BaPdCl4 (Pbcn): calculated and measured properties

Volume
- calculated, HSE06: 28.09 Å³/atom
- calculated, PBEsol: 26.33 Å³/atom
- calculated, r2SCAN+rVV10: 26.52 Å³/atom
- calculated, r2SCAN+D3(BJ): 26.74 Å³/atom
- calculated, MACE-MPA-0 (machine-learned potential): 29.31 Å³/atom
- calculated, r²SCAN: 27.44 Å³/atom
- expt.: 27.02 Å³/atom (diffraction)